{"formula": "MnPdNi6", "sg": "P4/mmm", "xc": "PBE", "magnetic moment [μ_B/atom]": 0.90}
{"formula": "Cs3FeO3", "sg": "P21/c", "xc": "PBE+U", "magnetic moment [μ_B/atom]": 0.00}
{"formula": "FeB", "sg": "Pnma", "case": "+1.2% uniaxial strain along [010]", "xc": "PBEsol", "magnetic moment [μ_B/atom]": 0.55, "experiment": "unstrained FeB (Pnma): saturation moment per atom 0.56 μB (extrapolated to 0 K)"}
{"formula": "Mg2CoF6", "sg": "P-31c", "xc": "PBE+U", "magnetic moment [μ_B/atom]": 0.33}
{"formula": "Fe3AlH", "sg": "Pm-3m", "xc": "PBEsol", "magnetic moment [μ_B/atom]": 1.22}
{"formula": "CoCu", "sg": "R-3m", "xc": "PBE", "magnetic moment [μ_B/atom]": 0.79}
{"formula": "CdI2-type FeBr2", "xc": "LDA", "magnetic moment [μ_B/atom]": 1.33, "experiment": "saturation moment per atom 1.416 μB (in a saturating field, 4.2 K, magnetization above the metamagnetic transition at 3.15 T)"}
{"formula": "Y3TiO6", "sg": "P-62m", "case": "+2.25% biaxial strain in the (0001) plane", "xc": "PBEsol", "magnetic moment [μ_B/atom]": 0.08}
{"formula": "MnFe2Pt2Ni7", "sg": "Pmmm", "case": "on the lattice of MnFe2Co2Ni7", "xc": "PBE", "magnetic moment [μ_B/atom]": 1.16}
{"formula": "FeCo2Ni", "sg": "P2/m", "xc": "WC", "magnetic moment [μ_B/atom]": 1.59}
{"formula": "Sr3VRu2O9", "sg": "P63/mmc", "xc": "PBE+U", "magnetic moment [μ_B/atom]": 0.00}
{"formula": "Mn6FePd", "sg": "Pm-3", "xc": "PBEsol", "remark": "not the ground state", "magnetic moment [μ_B/atom]": 0.60}
{"formula": "SrGd2FeS5", "sg": "I4/mcm", "xc": "PBE+U", "magnetic moment [μ_B/atom]": 2.00}
{"formula": "Rb2InMnP2", "sg": "Cmce", "xc": "PBE", "magnetic moment [μ_B/atom]": 0.00}
{"formula": "zeta phase FeZn13", "case": "-2% biaxial strain in the (001) plane", "xc": "LDA", "magnetic moment [μ_B/atom]": 0.00}
{"formula": "Cr4S3Se3", "sg": "R3", "case": "+1.6% uniaxial strain along [0001]", "xc": "LAK", "magnetic moment [μ_B/atom]": 0.00}